DFT results

Crystal & Space group & System & experiment & Theory & Remark & Calculated Eg [eV] \\
\hline
Ni2Si & Pnma & +1% uniaxial strain along [010] & unstrained Ni2Si (Pnma): band gap 0 eV (metallic, no gap) & DFT-r2SCAN & - & 0.0 \\
AlB2N2P & P3m1 & at a pressure of 4 GPa & - & WC & doubtful: the gap is so narrow that the bands may be crossed or inverted & 0.1 \\
Ba2SrIn2As4 & C2/m & - & - & DFT-HSE06 & - & 0.8 \\
Ba2ZnAsBi & P21/m & - & - & DFT-HSE06 & - & 0.9 \\
Sn2BiAsSe5 & Cmc21 & - & - & DFT-r2SCAN & doubtful: so small a gap may close between the k-points & 0.1 \\
CsAlAsH & P3m1 & (0001) in-plane biaxial strain of +2.4% & - & DFT-r2SCAN & - & 2.0 \\
Ca3SnGe5P6 & Cm & - & - & MS0 & - & 0.0 \\
LaYScGaC & Pmmm & - & - & WC & - & 0.0 \\
BaTiIrGa & F-43m & - & - & DFT-HSE06 & - & 0.4 \\
Sr4Zr3O10 & I4/mmm & +1% uniaxial strain along [100] & - & DFT-HSE06 & - & 4.8 \\
lanthanum scandate & P3m1 & - & LaScO3 (Pnma): band gap 6.0 eV (onset of optical conductivity) & GW (G0W0 from PBE) & - & 5.4 \\
Sn3HfSSe7 & Cm & - & - & GW (G0W0 from r2SCAN) & - & 0.6 \\
rocksalt yttrium monoselenide & - & +0.8% [001] uniaxial strain & unstrained YSe (Fm-3m): band gap 0 eV (a metal, no gap) & DFT-HSE06 & - & 0.0 \\
BaSrW2O8 & I-4 & - & - & GAM & - & 4.6 \\
beta-magnesium molybdate & - & +4.5% strain along [100], no Poisson relaxation & unstrained MgMoO4 (C2/m): band gap 4.97 eV (single crystal, optical absorption edge) & DFT-r2SCAN & - & 4.0 \\
Sr6AlGaO2 & I4/mmm & - & - & HISS & - & 0.0 \\
UIrGa5 & P4/mmm & +1.5% [100] uniaxial strain & - & DFT-HSE06 & - & 0.0 \\
Ti2P2O9 & P21/c & +1.6% [010] uniaxial strain & - & DFT-HSE06 & - & 4.7 \\
C18H8N4O2 & C2/m & at a pressure of 1 GPa & - & HSE06+D3 & - & 2.8 \\
RhAl3 & P63/mmc & - & - & DFT-HSE06 & - & 0.0 \\
Sr2RhCoSi2 & P-4m2 & (001) in-plane biaxial strain of +1.2% & - & DFT-PBEsol & - & 0.0 \\
Ti3C2As & P63/mmc & -2% biaxial strain in the (10-10) plane & - & DFT-PBEsol & - & 0.0 \\
Rb3ClBr2 & P-3m1 & on the lattice of Cs3ClBr2 & - & TPSS & - & 4.4 \\
C4H11NO2Se & Pmn21 & on the lattice of C4H11NO2S & - & HSE06+D3 & - & 5.8 \\